{"formula": "MgZr2Rh", "sg": "P4mm", "case": "+0.5% uniaxial strain along [110]", "xc": "optB88-vdW", "volume [Å^3/atom]": 19.7}
{"formula": "CB4Cl6O", "sg": "R3m", "case": "at 4.5 GPa", "xc": "rVV10", "volume [Å^3/atom]": 17.3, "lab value": "CB4Cl6O (R3m) at ambient pressure: volume 22.69 Å³/atom (292 K, diffraction)"}
{"formula": "C1 Si1 Sn6", "sg": "No. 156", "xc": "r2SCAN+rVV10", "volume [Å^3/atom]": 27.9}
{"formula": "ordered Cs2Si0.5Ge0.5S3", "sg": "No. 8", "case": "at 2 GPa", "xc": "PBEsol", "volume [Å^3/atom]": 29.7}
{"formula": "N2 Ni1 Pt1 Sr4 Zn2", "sg": "No. 139", "xc": "AM05", "volume [Å^3/atom]": 21.4}
{"formula": "Al2 Cu1 Ni1", "sg": "No. 123", "xc": "EAM (force field)", "volume [Å^3/atom]": 13.7}
{"formula": "ordered In0.2Ga0.6Al0.2As0.4Sb0.6", "sg": "No. 8", "xc": "HSE06", "volume [Å^3/atom]": 27.5}
{"formula": "Fe1 Ga1 Ge1", "sg": "No. 129", "xc": "PBEsol", "volume [Å^3/atom]": 14.0}
{"formula": "Au3AgZn2", "sg": "P4/mmm", "xc": "r2SCAN+rVV10", "volume [Å^3/atom]": 15.9}
{"formula": "F4 Fe1 Li1", "sg": "No. 65", "case": "+1.6% uniaxial strain along [100]", "xc": "MACE-MPA-0 (machine-learned potential)", "volume [Å^3/atom]": 12.1}
{"formula": "Bi1 Ge1 K1", "sg": "No. 160", "xc": "r2SCAN", "volume [Å^3/atom]": 34.1}
{"formula": "Sc1 Te2", "sg": "No. 2", "xc": "PET-OMat-S (machine-learned potential)", "volume [Å^3/atom]": 31.0}
{"formula": "In6P3BiSb2", "sg": "P3m1", "xc": "HSE06", "volume [Å^3/atom]": 30.6}
{"formula": "Ag2 Ge1 O3", "sg": "No. 19", "xc": "optPBE-vdW", "volume [Å^3/atom]": 15.0}
{"formula": "rhombohedral KNbO3", "sg": "R3m", "case": "+0.8% biaxial strain in the (11-20) plane", "xc": "r2SCAN", "volume [Å^3/atom]": 13.2, "lab value": "unstrained KNbO3 (P4mm): volume 12.98 Å³/atom (diffraction)"}
{"formula": "Ni1 Ta1 Ti2", "sg": "No. 123", "xc": "r2SCAN", "volume [Å^3/atom]": 15.5}